DFT results

1. rock-salt IRb [No. 225], at a pressure of 1.5 GPa: rSCAN average volume per atom 45.6 A^3/atom [measured: IRb (Fm-3m) at ambient pressure: volume 49.47 Å³/atom (diffraction)]